Simulation summary

With r2SCAN-L, we obtain for Pt₅CuP (platinum copper phosphide) (#123) a density of states within about 0.2 eV of the Fermi energy of 0.750 states/eV per atom. With vdW-DF-cx, we obtain for TiFe4Ir (F-43m) a magnetic moment per atom of 1.11 μ_B/atom. Calculations on Ca1 Cd1 O1 S1 (#186) with hybrid DFT (HSE06) yield a calculated smallest direct gap of 2.896 eV. With DFT (r2SCAN), we obtain for MgZn₅Se₆ (magnesium zinc selenide) (#155) a volume of 23.4 A^3/atom. Calculations on RuCo3Ni3 (R3m) (+2.25% biaxial strain in the (0001) plane) with DFT (r2SCAN) yield a spin polarisation in the vicinity of the Fermi level of -56.50 %, a largest single-site spin moment (m_max) of 2.035 Bohr magnetons, a ΔE vs. the undeformed cell of 14.67 meV per atom and an average in-plane normal stress (+ tensile, − compressive) of 8.927 GPa. With DFT (PBEsol), we obtain for NiCu₄S₅ (nickel copper sulfide) (#82) a volume of 16.7 A^3/atom. Calculations on LiAlC4N4 (P-43m) with WC (remark: without LO-TO splitting) yield a highest Γ-point phonon frequency of 2235 cm⁻¹. With PET-OMat-S (machine-learned potential), we obtain for the Gd-Ag-In compound Gd₂Ag₂In (#127) a C44 of 29.04 GPa, a Poisson's ratio from the Hill-averaged bulk and shear moduli of 0.346, a polycrystalline longitudinal elastic wave velocity vl of 3.145 km/s, a polycrystalline shear wave velocity of 1.526 km/s and a Debye temperature derived from elastic moduli of 174.0 K. With rev-vdW-DF2, we obtain for BaO₄ (barium oxide) (#10) (remark: doubtful: the cell isn't fully relaxed) a volume of 15.4 A^3/atom. Calculations on Ni₃Si (trinickel silicide) (#225) with PBEsol+DMFT yield a largest screened d-shell local moment in the paramagnetic phase of 0.109 Bohr magnetons, a largest instantaneous d-electron local moment of 0.996 Bohr magnetons and a ratio of the quasiparticle effective mass to the band mass of 1.412. Calculations on Cr5Te4 (I4/m) with DFT (r2SCAN) (remark: doubtful: it includes the strain energy of another functional's geometry) yield a formation energy of 0.12 eV per atom. Calculations on orthorhombic lead(II) oxide with GLLB-SC yield a conduction-band effective mass of 0.37 mₑ. Calculations on Ba₃Y₄O₉ (barium yttrium oxide) (#146) with hybrid DFT (HSE06) yield a calculated smallest direct gap of 4.944 eV. In the lab, it shows a band gap of 5.59 eV (powder, diffuse reflectance). Calculations on As1 Se1 Sn1 (#52) with r2SCAN+rVV10 (remark: doubtful) yield a conduction-band effective mass of 0.38 mₑ. With DFT (r2SCAN), we obtain for Ni2B (P63/mmc) a C33 of 386.1 GPa, a C44 of 77.91 GPa, a Poisson's ratio from the Hill-averaged bulk and shear moduli of 0.385, a polycrystalline longitudinal elastic wave velocity vl of 6.037 km/s, a polycrystalline shear wave velocity of 2.607 km/s and a Debye temperature derived from elastic moduli of 420.3 K. Calculations on the Mg-Li-Mn-Ni compound MgLi₅Mn₃Ni₃ (#44) with DFT (PBEsol) yield a volume of 12.8 A^3/atom. Calculations on the Nb-Zn-Sn compound NbZn₂Sn (#123) with PET-MAD-S 1.6 (machine-learned potential) yield a formation energy of -0.08 eV per atom. Calculations on AgInTe2 (I-42d) (-0.5% biaxial strain in the (100) plane) with HSEsol yield a calculated band gap of 0.87 eV. In experiments on unstrained AgInTe2 (I-42d), the band gap is 1.0 eV (approximate). Calculations on Ba2TiSnO6 (P4/mmm) (+1.8% shear strain between [001] and [110]) with WC yield a calculated band gap of 2.33 eV. Calculations on ilmenite magnesium metastannate with DD-RSH-CAM yield a calculated smallest direct gap of 6.017 eV. Calculations on Fe1 Ni1 O8 Sb2 (#65) with r2SCAN-L yield a magnetic moment per atom of 0.33 μ_B/atom. Calculations on Pt3 S4 Se6 Ta2 (#156) with rev-vdW-DF2 yield a density of states within about 0.4 eV of the Fermi energy of 0.348 states/eV per atom. Calculations on SrNi₃B (strontium nickel boride) (#74) with hybrid DFT (HSE06) yield a Debye temperature derived from elastic moduli of 370.9 K. Calculations on BaLuAgS₃ (barium lutetium silver sulfide) (#63) with DFT (PBEsol) yield a volume of 22.7 A^3/atom. Calculations on the Au-Cu compound Au₇Cu (#139) with SevenNet-l3i5 (machine-learned potential) (remark: without LO-TO splitting) yield a highest Γ-point phonon frequency of 140 cm⁻¹. With DFT (PBEsol), we obtain for Ta4Pd3Au (Pm) a density of states within about 0.2 eV of the Fermi energy of 0.706 states/eV per atom. Calculations on the Ir-Co-Ag compound IrCo₅Ag₂ (#38) with DFT (PBEsol) yield a magnetic moment per atom of 1.22 μ_B/atom. With HSE03, we obtain for the Mg-Ta-Ru-Ir compound MgTaRuIr (#216) a calculated band gap of 0.30 eV. Calculations on α-gallium fluoride with HSE06@PBE yield a calculated smallest direct gap of 7.341 eV. As measured, GaF3 (R-3c) has a band gap of 9.6 eV (rhombohedral). Calculations on Ag1 In1 Se4 Si1 (#82) with DFT (PBEsol) yield a bulk modulus B of 35 GPa. With MACE-MPA-0 (machine-learned potential), we obtain for AlHfTaO₆ (aluminum hafnium tantalum oxide) (#102) a Voigt–Reuss–Hill shear modulus of 107.8 GPa, an isotropic Young's modulus in the Voigt–Reuss–Hill (VRH) scheme of 274.6 GPa, a C11 of 263.7 GPa, a C12 of 166.4 GPa, a C13 of 133.1 GPa and a C33 of 452.9 GPa. With DFT (r2SCAN), we obtain for Ge1 K2 Pb1 S4 Sn1 (#8) a calculated band gap of 1.17 eV.